Calculated properties

r²SCAN+U run on CsScCrF6 in I-4m2 finished: volume per atom = 17.3 A^3/atom
r²SCAN+rVV10 run on ordered CoI0.5Br2.5 in P41212 finished: heat of formation = -0.40 eV/atom
r²SCAN run on Mg13TlPb5 in Pmmm finished: calculated bandgap = 0.00 eV
r²SCAN run on GdRh2Si2 in I4/mmm finished: highest magnetic moment on any atom = 7.14 Bohr magnetons, magnetization = 0.00 T, abs(P(E_F)) = 0.0 %, energy by which FM order is favored over the best competing order = -34 meV per magnetic atom
GGA-PBE run on Re2Ga in I4/mmm finished: volume per atom = 14.6 A^3/atom
r²SCAN run on LiEu2Pt3 in R-3m finished: density = 13.09 g/cc, signed distance to the hull of all other phases (positive above) = -30 meV/atom, E_coh per atom = 4.79 eV/atom, electronic density of states at the Fermi level N(E_F) = 0.79 per eV per atom
GGA-PBE run on wurtzite MgTe in P63mc finished: density = 3.65 g/cc, signed distance to the hull of all other phases (positive above) = -446 meV/atom, E_coh per atom = 2.84 eV/atom [experiment: density = 3.85 g/cm³ (wurtzite); MgTe (phase not stated): cohesive energy = 132 kcal/mol (four-coordinate structure)]
r²SCAN run on MgNi2O4 in Imma finished: heat of formation = -1.64 eV/atom
GGA-PBE run on DyRu2B2 in Fddd finished: density = 8.92 g/cc, signed distance to the hull of all other phases (positive above) = -13 meV/atom, electronic density of states at the Fermi level N(E_F) = 0.30 per eV per atom
r²SCAN run on MoSi2-type FeAl2 in I4/mmm finished: density = 4.81 g/cc, E_coh per atom = 4.21 eV/atom, electronic density of states at the Fermi level N(E_F) = 0.01 per eV per atom
HSE run on AcCuS2 in P21/c finished: calculated bandgap = 2.51 eV
r²SCAN+rVV10 run on RbCrCl3 in C2/c finished: density = 3.15 g/cc, signed distance to the hull of all other phases (positive above) = 17 meV/atom, E_coh per atom = 3.54 eV/atom
r²SCAN run on CsPd3TlPb4 in Pmmm finished: volume per atom = 31.4 A^3/atom
r²SCAN+U+rVV10 run on Tl6VI8 in I4/mmm finished: volume per atom = 38.7 A^3/atom
r²SCAN run on TbCd2 in P6/mmm finished: density = 8.74 g/cc, signed distance to the hull of all other phases (positive above) = -36 meV/atom, electronic density of states at the Fermi level N(E_F) = 0.63 per eV per atom
HSE run on K3YF6 in Fm-3m finished: heat of formation = -3.39 eV/atom
r²SCAN+U run on VOF in Pmn21 finished: highest magnetic moment on any atom = 1.52 Bohr magnetons, magnetization = 0.71 T, energy by which FM order is favored over the best competing order = 4 meV per magnetic atom
r²SCAN+rVV10 run on NiGeTe in Pca21 finished: heat of formation = -0.15 eV/atom
BEEF-vdW run on Ba2SrY4O9 in R3c finished: density = 5.22 g/cc
DD-r²SCANH with spin-orbit coupling run on KSbS2 in C2/c finished: calculated bandgap = 2.84 eV [experiment: band gap = 1.67 eV (polycrystal, 300 K, database entry flagged as not calculated)]
GGA-PBE run on K2CaMgSb2 in Ibam finished: volume per atom = 36.0 A^3/atom
GGA-PBE run on ScS in P63/mmc finished: density = 3.53 g/cc, E_coh per atom = 5.44 eV/atom, electronic density of states at the Fermi level N(E_F) = 0.62 per eV per atom [experiment: ScS (Fm-3m): density = 3.59 g/cm³ (pycnometry)]
r²SCAN+U+rVV10 run on BiMnF6 in P42/m finished: calculated min. direct gap = 1.59 eV
r²SCAN run on NaCrP2S6 in Fdd2 finished: highest magnetic moment on any atom = 2.75 Bohr magnetons, magnetization = 0.15 T, energy by which FM order is favored over the best competing order = 2 meV per magnetic atom